Simulation summary

CsLa₂AgHgTe₅ (P2₁/c) by r2SCAN meta-GGA -> volume per atom 37.4 Å3/atom
AlBS₃ (C2/m) by r2SCAN meta-GGA -> volume per atom 22.6 Å3/atom
MoRhSi (Pnma) by r2SCAN meta-GGA -> volume per atom 13.9 Å3/atom
NaCaCu₂H₆ (P4/mmm) by r2SCAN meta-GGA -> volume per atom 8.8 Å3/atom
V₃GaB₈ (P6̄m2) by DFT (PBEsol) -> volume per atom 8.4 Å3/atom
Tm₅AsS₅ (C2/m) by r2SCAN meta-GGA -> volume per atom 22.3 Å3/atom
Ga₃P₂Se (P3̄m1) by r2SCAN+rVV10 -> volume per atom 21.7 Å3/atom
CoAl(BO₃)₂ (R3̄) by r2SCAN+U+rVV10 -> volume per atom 7.8 Å3/atom
Sm₅YN₄ (P2/c) by r2SCAN meta-GGA -> volume per atom 20.0 Å3/atom
Mg₂Zn₃O₈H₈Br₄Cl₂ (P1̄) by r2SCAN+rVV10 -> volume per atom 14.1 Å3/atom
vanadium monoxide (R3̄) by r2SCAN meta-GGA -> volume per atom 10.3 Å3/atom [experiment: VO (Fm-3m): volume 8.74 Å³/atom (diffraction)]
ordered K₀.₂₅Na₀.₇₅Si₂ (P6/mmm) by r2SCAN meta-GGA -> volume per atom 22.5 Å3/atom